DFT (PBE) run on Ti5SiN8 (space group I-4) finished: mean atomic volume = 12 Å³/atom
bond-order (force field) run on cadmium telluride (CdTe), +0.5% uniaxial strain along [111] finished: mean atomic volume = 34 Å³/atom; vs measured: unstrained CdTe (F-43m): volume 34.01 Å³/atom (diffraction)
PET-OMat-S+D3(BJ) (machine-learned potential) run on TaNbP2 (space group Imm2), +3% biaxial strain in the (100) plane finished: mean atomic volume = 16 Å³/atom
DFT (PBEsol) run on Mg2Zn2S3Se (space group P3m1) finished: mean atomic volume = 22 Å³/atom